Calculated properties

HSE06 run on ZnHg2SeTe2 (P3m1) finished: V/N = 31.2 Å³/atom
r²SCAN run on AlNZr₂ (#166) (remark: without LO-TO splitting) finished: top zone-centre optical mode = 512 cm^-1
optB88-vdW run on NV₃ (#182) finished: electronic density of states near the Fermi level (within about 0.2 eV) = 1.146 states/eV per atom
LDA run on ordered Cd₀.₅Mg₀.₅Se₀.₂₅S₀.₇₅ (#5) (remark: doubtful: it includes the strain energy of another functional's geometry) finished: formation energy from the elements = -1.03 eV per atom
MACE-MPA-0 (machine-learned potential) run on Os₂Si₂Tb (#139) finished: V/N = 17.1 Å³/atom; vs observed: volume 16.62 Å³/atom (diffraction)
MACE-MPA-0 (machine-learned potential) run on CuPtSrZn (#160) (remark: without LO-TO splitting) finished: top zone-centre optical mode = 198 cm^-1
HSE06 run on Si₄Ta₂TiV (#25) finished: V/N = 14.8 Å³/atom
PBEsol run on AuNSr₂ (#166) finished: V/N = 23.3 Å³/atom; vs observed: AuNSr2 (Cmcm): volume 23.61 Å³/atom (diffraction)